PBEsol gives orthorhombic silver arsenide (Pmm2, orthorhombic) (under biaxial strain of -2% in the (001) plane) a mean atomic volume of 17.0 Å³/atom. LDA predicts that monoclinic AgIn (C2/m, monoclinic) ((001)-plane biaxial strain: +3%, cell clamped out of plane) (remark: without LO-TO splitting) has a highest phonon wavenumber at q = 0 (without LO–TO splitting) of 151 cm^-1. PBEsol predicts that NaSn3 (Pm-3m) (on the lattice of NaPb3) has a B_0 of 26 GPa. PBEsol predicts that trigonal germanium carbide (P3m1, trigonal) (under biaxial strain of -1.5% in the (0001) plane) has an elastic strain energy of 8.493 meV per atom and a direction-averaged in-plane stress σ_ip (positive for tension) of -7.844 GPa. rSCAN gives rhombohedral SnGeSc₂Te₅ (R3m, rhombohedral) an electronic DOS in a window of about ±0.2 eV centered on the Fermi energy of 0.198 states/eV per atom. r²SCAN predicts that hexagonal Li₂ZnNbO₄ (P6̄m2, hexagonal) (remark: doubtful: it includes the strain energy of another functional's geometry) has a formation energy from the elements of -2.24 eV/atom. PBEsol gives orthorhombic TaRuRhCo (Pmmm, orthorhombic) an aggregate shear-wave velocity V_S of 3.296 km/s and a Debye characteristic temperature from elastic data of 460.0 K. PBEsol gives rhombohedral Li₂Sb₂O₃Te₃ (R3, rhombohedral) (-3% [0001] uniaxial strain, lateral dimensions fixed) a mean nearest-neighbor separation of 2.322 Å, a d_min(Te–first shell) of 2.895 Å and a longest Te–neighbour distance in the first coordination sphere of 3.297 Å. SevenNet-l3i5+D3(BJ) (machine-learned potential) predicts that orthorhombic Ba₃B₂As₄ (P2₁2₁2₁, orthorhombic) (under biaxial strain of -1% in the (010) plane) has an elastic strain energy of 0.804 meV per atom and a direction-averaged in-plane stress σ_ip (positive for tension) of -0.434 GPa. PBEsol gives ScCuZr2O6 (I-42m) a calculated bandgap energy of 0.59 eV. LDA predicts that trigonal TaNb₃N₄ (P3m1, trigonal) (at 6 GPa) has a mean atomic volume of 10.3 Å³/atom. PET-OMat-S (machine-learned potential) predicts that rhombohedral Zr₃Si₃N₈ (R3, rhombohedral) has a B_0 of 148 GPa. PBE gives KScCd2F8 (Cm) a length of lattice vector a of 17.42 Å, a lattice parameter b of 4.127 Å, a unit-cell parameter c of 6.587 Å, a crystal density of 3.274 g cm⁻³, a mean nearest-neighbor separation of 2.103 Å and an interaxial angle β in the conventional cell of 99.05 degrees. r²SCAN predicts that monoclinic Ge₇Se₆Te (C2/m, monoclinic) (at 4.5 GPa) (remark: doubtful) has a d_min(Se–first shell) of 2.725 Å and a longest Se–neighbour distance in the first coordination sphere of 2.802 Å. LDA predicts that monoclinic Cd₄S₃Se (Pm, monoclinic) has a harmonic average of the effective mass of holes over crystal directions of 0.228 m₀. PBEsol predicts that rutile tin dioxide (P4₂/mnm, tetragonal) (under biaxial strain of +1.2% in the (110) plane) has a mean atomic volume of 12.4 Å³/atom. When unstrained SnO2 (P42/mnm) is measured, the volume is 11.91 Å³/atom (diffraction). PBEsol gives tetragonal Mg₃Ag₁₃ (P4mm, tetragonal) (under biaxial strain of -1% in the (001) plane) (remark: doubtful) an elastic strain energy of 1.476 meV per atom. PET-OMat-S (machine-learned potential) predicts that monoclinic Si₈C₅Ge₃ (Cm, monoclinic) (-2.4% uniaxial strain parallel to [001]) has a mean atomic volume of 13.7 Å³/atom. r²SCAN gives trigonal GeSi₃O₈ (P312, trigonal) (ordering with P312 symmetry, 38% of pairs unlike) a mean atomic volume of 16.1 Å³/atom. revTPSS gives orthorhombic CdVO₃ (Cmmm, orthorhombic) (remark: doubtful: it includes the strain energy of another functional's geometry) a formation energy from the elements of -1.48 eV/atom. MACE-MPA-0 (machine-learned potential) predicts that tetragonal FeCoNi₆ (P4/mmm, tetragonal) has a B_0 of 215 GPa. PBEsol gives monoclinic HfSn₃O₈ (P2/m, monoclinic) a calculated bandgap energy of 1.56 eV. MACE-MPA-0 (machine-learned potential) predicts that Pt3PdSi4 (Pm) (-2% biaxial strain in the (010) plane) has an elastic strain energy of 8.631 meV per atom and a direction-averaged in-plane stress σ_ip (positive for tension) of -4.593 GPa. PBE+D3(BJ) predicts that rhombohedral BiSb₃Se₂Te₄ (R3m, rhombohedral) has a length of lattice vector a of 4.218 Å, a unit-cell parameter c of 58.66 Å, a crystal density of 6.850 g cm⁻³, a mean nearest-neighbor separation of 2.985 Å, a d_min(Bi–first shell) of 3.034 Å and a longest Bi–neighbour distance in the first coordination sphere of 3.085 Å.